Computed values

Compound & Symmetry & System & Theory & Result & experimental value \\
\hline
A15 Cr3Si & - & - & DFT (PBEsol) & G-modulus 167 GPa; Young's modulus E 415 GPa & shear modulus 137 GPa, Young's modulus 351 GPa \\
Rh2SnTe & Pmn21 & (101) surface & the study of adsorption in HSE06 (starting from r2SCAN+rVV10's structures) & energy of hydrogen adsorption with the Heyd–Scuseria–Ernzerhof (HSE06) functional -0.41 eV & - \\
Mn2Au2OS3 & P3m1 & (10-10) slab & r2SCAN meta-GGA & specific surface energy 0.3 J/m^2 & - \\
Mn3FeCo4 & P4/mmm & - & r2SCAN meta-GGA & G-modulus 117 GPa; Young's modulus E 295 GPa & - \\
HfBi2 & I4/mmm & - & r2SCAN+rVV10 & V/N 28 Å^3/atom & - \\
MgRuSi & P4/nmm & - & r2SCAN meta-GGA & enthalpy of formation -0.5 eV atom⁻¹ & - \\
Cs12Pd5C10 & R-3 & - & r2SCAN meta-GGA & crystallographic density D_x 4.86 g/cc; ΔE vs. competing phases 54 meV/atom; E_coh 3.88 eV atom⁻¹; Fermi-level density of states 0.37 per eV per atom & - \\
Sr2LaV2O7 & C2/m & - & r2SCAN meta-GGA & K_0 162 GPa & - \\
Os2Te3Se & P2_1 & (102) slab & r2SCAN+rVV10 & E_vac − E_F 4.7 eV & - \\
MnIrB & Cmcm & (131) slab & r2SCAN meta-GGA & specific surface energy 2.2 J/m^2 & - \\
Ir4Ge3Sb6Se3 & R-3 & - & r2SCAN+rVV10 & magnetic moment per atom 0.0 Bohr magnetons per atom & - \\
NbO(PO4) & P2_1/c & - & r2SCAN meta-GGA & enthalpy of formation -2.7 eV atom⁻¹ & - \\
Sr2La2Se5 & P-3m1 & - & G₀W₀@r2SCAN (with r2SCAN's spin-orbit coupling added) & calculated lowest direct energy gap at the G0W0 level including spin–orbit interaction 3.67 eV; calculated G0W0+SOC direct–fundamental gap difference 0.31 eV & - \\
Cs3CaMgZnAs3 & Aem2 & - & HSE06+D3 & calculated minimum vertical gap between the valence and conduction bands 1.84 eV; calculated energy gap including spin-orbit interaction 1.68 eV; crystallographic density D_x 4.69 g/cc; ΔE vs. competing phases 16 meV/atom & - \\
PdCu2Be6 & I4/mmm & - & r2SCAN+rVV10 & crystallographic density D_x 5.64 g/cc; ΔE vs. competing phases 88 meV/atom; E_coh 4.16 eV atom⁻¹; Fermi-level density of states 0.23 per eV per atom & - \\
Y3Mg50Zr & P3m1 & - & r2SCAN meta-GGA & crystallographic density D_x 2.07 g/cc; ΔE vs. competing phases 38 meV/atom; E_coh 1.90 eV atom⁻¹; Fermi-level density of states 0.50 per eV per atom & - \\